Computed values

1. BaN2Si (No. 122), +2.4% biaxial strain parallel to (110): HSE06 hybrid DFT (remark: without LO-TO splitting) top optical phonon 994 cm⁻¹
2. Ba4LuO10Y3 (No. 8): r2SCAN meta-GGA (remark: without LO-TO splitting) top optical phonon 648 cm⁻¹
3. PtSSn (No. 29): PET-MAD-S 1.6 (machine-learned potential) (remark: without LO-TO splitting) top optical phonon 321 cm⁻¹
4. Al4AsInSb4 (No. 160), [11-20] axis strained uniaxially by +0.75%: CHGNet 0.3.0 (machine-learned potential) (remark: without LO-TO splitting) top optical phonon 265 cm⁻¹
5. AuCa2Zn3 (No. 166): PET-MAD-S 1.6 (machine-learned potential) (remark: without LO-TO splitting) top optical phonon 207 cm⁻¹
6. MgPb2Se4Sn (No. 10), cell parameters taken from Pb2CdSnSe4: DFT (PBEsol) (remark: without LO-TO splitting) top optical phonon 180 cm⁻¹
7. I6SnSr2 (No. 12), +1.5% biaxial strain parallel to (001): DFT-LDA (remark: without LO-TO splitting) top optical phonon 150 cm⁻¹
8. 1T-S2Ta, +3.6% axial strain along [11-20] at fixed cross-section: HSE06+D3(BJ) (remark: without LO-TO splitting) top optical phonon 392 cm⁻¹ [measured: unstrained S2Ta (2H, P63/mmc): highest zone-centre phonon = 400 cm⁻¹ (Raman spectroscopy)]
9. AuGeY2 (No. 38), cell parameters taken from Y2PdGe: DFT (PBEsol) (remark: without LO-TO splitting) top optical phonon 207 cm⁻¹
10. Ag2GeLaSi (No. 107), +2.4% biaxial strain parallel to (001), zero out-of-plane strain: DFT (PBEsol) (remark: without LO-TO splitting) top optical phonon 334 cm⁻¹
11. Mo3S7SnTe (No. 156), +1% axial strain along [1-100] at fixed cross-section: r²SCAN+D3(BJ) (remark: without LO-TO splitting) top optical phonon 445 cm⁻¹
12. Cd2MgSe5Zn2 (No. 119), cell parameters taken from MgHg2Zn2Se5: DFT (PBEsol) (remark: without LO-TO splitting) top optical phonon 312 cm⁻¹
13. PtWZr6 (No. 139), [110] axis strained uniaxially by -1.6%: HSE06 hybrid DFT (remark: without LO-TO splitting) top optical phonon 210 cm⁻¹
14. 1T-PtSe2 (P-3m1), +1% uniaxial strain along [11-20]: rVV10 (remark: without LO-TO splitting) top optical phonon 205 cm⁻¹
15. Co2HfSi2 (No. 139): r2SCAN meta-GGA (remark: without LO-TO splitting) top optical phonon 536 cm⁻¹
16. I6MgPb2 (No. 12), [010] axis strained uniaxially by -3%: rVV10 (remark: without LO-TO splitting) top optical phonon 201 cm⁻¹